Simulation summary

Q: What does r2SCAN+rVV10 give for LuTiAl2O6 in P4/mmm?
A: The mean density of states in a window of roughly ±0.2 eV centred on EF is 0.252 states/eV per atom, the spin polarization P close to the Fermi level is 100 % and the largest local magnetic moment (spin contribution) is 1.060 Bohr magnetons.

Task: estimate the PBE+D3(BJ) result for ordered AlTe0.5Se0.5 in R3m.
Answer: hole effective mass mh* harmonically averaged over directions 0.327 m_0, G_VRH 17.03 GPa, modulus of elasticity (Hill average) 42.54 GPa, elastic stiffness c11 80.82 GPa and elastic stiffness c12 21.03 GPa

Q: What does mBJ give for CaMnO3 (calcium manganese oxide) in Pnma (opposite spins on successive (110) layers)?
A: The magnetization M is 0.0 Bohr magnetons per atom.

Q: What does PBE give for Au6CdZrSe6 in R3?
A: The formation energy per atom is -0.3 eV atom⁻¹.

Task: estimate the PBEsol result for TiMoN2 in P-3m1 (at 15 GPa).
Answer: volume 9 Å³/atom

Q: What does PBE give for GeSi5 in P3m1 (at 3 GPa)?
A: The volume is 20 Å³/atom.

Q: What does HSE06@PBE give for cubic barium zirconium oxide in Pm-3m (Pm-3m starting model)?
A: The calculated Eg^dir is 5.305 eV.
Experiment gives it a smallest direct gap of 4.86 eV (cubic perovskite, UV-visible transmittance).

Q: What does PBEsol+SOC give for GaGe in I-4m2?
A: The formation energy per atom is 0.1 eV atom⁻¹.